According to MACE-MPA-0 (machine-learned potential), CoAgAl (I4mm) has a lowest Γ-point phonon frequency excluding acoustic modes (imaginary reported as negative) of 105.4 1/cm. At the DFT-PBE level, hexagonal AsRuZr shows a near-Fermi-level density of states (DOS, window half-width ≈ 0.2 eV) of 0.640 states/eV per atom. At the PET-OMat-S (machine-learned potential) level, c-AsB (-1.6% biaxial strain in the (001) plane) shows a volume per atom of 13.6 Å^3/atom. In experiments on unstrained AsB (F-43m), the volume is 13.63 Å³/atom (diffraction). According to DFT-PBEsol, As3Ga2In2Sb (Pm) has a volume per atom of 26.9 Å^3/atom. According to PET-MAD-S 1.6 (machine-learned potential), tantalum iridium silicide (TaIrSi2) (Pmn21) has a volume per atom of 14.3 Å^3/atom. At the MACE-MPA-0 (machine-learned potential) level, tantalum niobium vanadium carbide (Ta2NbVC3) (R3m) (at 10 GPa) shows a volume per atom of 11.4 Å^3/atom. At the RPBE level, bismuth oxide (Bi2O3) (P-3m1) shows a computed energy gap of 1.24 eV. Measurements on Bi2O3 (α, monoclinic, P21/c) find a band gap of 2.8 eV. According to DFT (LDA), BiCr2P (P-6m2) (remark: doubtful: it includes the strain energy of another functional's geometry) has a formation energy from the elements of 0.16 eV atom⁻¹. At the PET-OMat-S (machine-learned potential) level, gallium aluminum antimonide (Ga3AlSb4) (R3m) shows a volume per atom of 30.1 Å^3/atom. According to DFT-PBEsol, Ba2ZrTiO6 (Fm-3m) (+1.6% biaxial strain in the (110) plane) has an average high-frequency dielectric constant of 5.703 and a polarization-averaged long-wavelength refractive index of 2.388. At the DFT-PBE level, PtNiGe (Pmn21) shows a near-Fermi-level density of states (DOS, window half-width ≈ 0.4 eV) of 0.255 states/eV per atom. According to SevenNet-l3i5 (machine-learned potential), manganese nickel phosphide (MnNiP) (P-62m) (+1.5% biaxial strain in the (0001) plane) has a volume per atom of 11.5 Å^3/atom. At the AM05 level, CdPbSeTe (R3m) shows a volume per atom of 27.9 Å^3/atom. According to GFN1-xTB (tight binding), Al2AsP (P-4m2) (+3.6% shear strain between [100] and [001]) has a lowest Γ-point phonon frequency excluding acoustic modes (imaginary reported as negative) of 85.96 1/cm. According to DFT-PBE, tungsten niobium silicide (WNb3Si4) (Pm) has a near-Fermi-level density of states (DOS, window half-width ≈ 0.2 eV) of 0.609 states/eV per atom. At the SevenNet-l3i5 (machine-learned potential) level, hexagonal NiSe (P63/mmc) shows a volume per atom of 15.4 Å^3/atom. In the lab, NiSe (P63/mmc) shows a volume of 15.51 Å³/atom (diffraction). According to GFN1-xTB (tight binding), AsGa2P (P3m1) has an incompressibility of 63 GPa. At the DFT-PBEsol level, manganese cobalt antimonide (MnCoSb4) (P2/m) (+2% uniaxial strain along [100], other dimensions held) shows a magnetization M of 0.32 μB/atom. At the LAK level, C4Ge4PbSi7 (P3m1) (at 2.5 GPa) shows a near-Fermi-level density of states (DOS, window half-width ≈ 0.4 eV) of 0.230 states/eV per atom. At the DFT-r2SCAN level, C15 Be2Ta (at 9 GPa) shows a volume per atom of 10.9 Å^3/atom. According to DFT-PBEsol, hafnium niobium vanadium carbide (Hf2Nb2VC5) (R3m) (at 1.5 GPa) has a near-Fermi-level density of states (DOS, window half-width ≈ 0.2 eV) of 0.342 states/eV per atom. According to DFT-PBE, CoNi6Al intermetallic (P4/mmm) has a magnetization M of 0.56 μB/atom. At the vdW-DF-cx level, hafnium zirconium oxide (HfZrO4) (P-4m2) (remark: doubtful: it includes the strain energy of another functional's geometry) shows a formation energy from the elements of -3.69 eV atom⁻¹. According to MACE-MPA-0 (machine-learned potential), GeSb2Se4 (I-4m2) has a volume per atom of 26.5 Å^3/atom. At the SevenNet-0 (machine-learned potential) level, Ti2Ta2Co5Ni intermetallic (P4/mmm) shows a C11 of 186.9 GPa, a C12 of 187.7 GPa, a C13 of 174.4 GPa, a C33 of 214.4 GPa and a C44 of 50.67 GPa. According to DFT (LDA), tin cadmium oxide (SnCdO2) (Cmc21) (at 1 GPa) has a computed energy gap of 0.24 eV. At the DFT-r2SCAN level, C6Nb2Si3Ta (P3m1) (remark: doubtful: it includes the strain energy of another functional's geometry) shows a formation energy from the elements of -0.13 eV atom⁻¹. According to DFT-r2SCAN, zinc cadmium indium selenide (ZnCdIn4Se8) (C2) has a volume per atom of 28.4 Å^3/atom. At the PW91 level, Ni3Zn3GaBi intermetallic (Amm2) shows a computed energy gap of 0.00 eV. According to DFT-PBEsol, As3B2In3P2 (R3m) has a formation energy from the elements of 0.14 eV atom⁻¹. At the TPSS level, lanthanum lead titanium oxide (La2PbTiO6) (P4/mmm) (remark: doubtful: it includes the strain energy of another functional's geometry) shows a formation energy from the elements of -2.38 eV atom⁻¹. At the DFT-PBEsol level, C2N2S2Sr (C2/c) (-2% biaxial strain in the (001) plane) shows a volume per atom of 18.1 Å^3/atom. In the lab, unstrained C2N2S2Sr (C2/c) shows a volume of 19.12 Å³/atom (diffraction).